Computed values

- AuSbO2 (R-3m), -2% biaxial strain in the (0001) plane: SCAN V/N 17 Å3/atom
- simple hexagonal Si (P6/mmm): HSE06 V/N 15 Å3/atom; vs experimental value: Si (Fd-3m): volume = 20.02 Å³/atom (diffraction)
- TaNb$_{2}$TiCo$_{8}$ (P3m1, no. 156): PBEsol V/N 12 Å3/atom
- Ag$_{6}$AsPTe$_{8}$ (Pm, no. 6): r²SCAN V/N 31 Å3/atom
- PdAu (R-3m, no. 166): AM05 V/N 16 Å3/atom
- ordered Sn$_{2}$PbS$_{0.5}$Te$_{2.5}$ (P3m1, no. 156), ε_[11-20] = +3%, uniaxial: HSE06 V/N 32 Å3/atom
- In$_{2}$Ga$_{2}$BAs$_{5}$ (C2, no. 5): HSE06 V/N 23 Å3/atom
- chalcopyrite AgInTe$_{2}$: CHGNet 0.3.0 (machine-learned potential) V/N 35 Å3/atom; vs experimental value: volume = 33.02 Å³/atom (diffraction)
- AlAuB4 (P6/mmm): WC V/N 9 Å3/atom
- HgO (P6$_{3}$mc, no. 186): MACE-MPA-0 (machine-learned potential) (remark: doubtful: it relaxed to a cell whose proportions differ from the given one's by over 8%) V/N 19 Å3/atom; vs experimental value: HgO (Imm2): volume = 16.13 Å³/atom (diffraction)
- RbAlAsH (P6$_{3}$mc, no. 186): PET-OMAD-S (machine-learned potential) V/N 23 Å3/atom
- Sc4Bi3Se (Cmmm), at 4.5 GPa: PET-OMAD-S (machine-learned potential) V/N 23 Å3/atom
- Co4PtNi3 (C2/m), -2.25% biaxial strain in the (100) plane: MACE-MPA-0 (machine-learned potential) V/N 11 Å3/atom
- Ac$_{2}$O$_{3}$ (P-3m1, no. 164), (0001) plane strained biaxially by -1%: OFR2 V/N 18 Å3/atom; vs experimental value: unstrained Ac2O3 (P-3m1): volume = 18.16 Å³/atom (diffraction)
- tetragonal YNbO$_{4}$, pressurized to 3 GPa: r²SCAN V/N 12 Å3/atom; vs experimental value: YNbO4 (C2/c) at ambient pressure: volume = 12.36 Å³/atom (diffraction)
- BaCu2O2 (I41/amd): r²SCAN V/N 16 Å3/atom; vs experimental value: volume = 16.48 Å³/atom (diffraction)
- ordered Ta$_{0.5}$Nb$_{0.5}$Au$_{4}$Ag (P4/mmm, no. 123), ε_[001] = -0.75%, uniaxial: PBEsol V/N 17 Å3/atom
- Ni$_{9}$GeSb$_{2}$ (P4/mmm, no. 123), ε_[001] = -1%, uniaxial: PET-OMat-S (machine-learned potential) V/N 12 Å3/atom
- Bi$_{2}$Se$_{3}$ (P31c, no. 159), (10-10) plane strained biaxially by +2%: r²SCAN V/N 32 Å3/atom; vs experimental value: unstrained Bi2Se3 (R-3m): volume = 28.38 Å³/atom (diffraction)
- U$_{3}$Si (I4/mcm, no. 140), (100) plane strained biaxially by +2.4%: r2SCAN+rVV10 V/N 19 Å3/atom; vs experimental value: unstrained U3Si (I4/mcm): volume = 19.77 Å³/atom (diffraction)
- Ca4CdPb2 (R-3m): N12 V/N 32 Å3/atom
- Pb7S5Se2 (R-3m): SevenNet-l3i5 (machine-learned potential) V/N 28 Å3/atom
- BiNiO3 (Pm-3m): SevenNet-l3i5 (machine-learned potential) V/N 11 Å3/atom
- SnMg$_{4}$O$_{5}$ (I4/mmm, no. 139): r²SCAN V/N 11 Å3/atom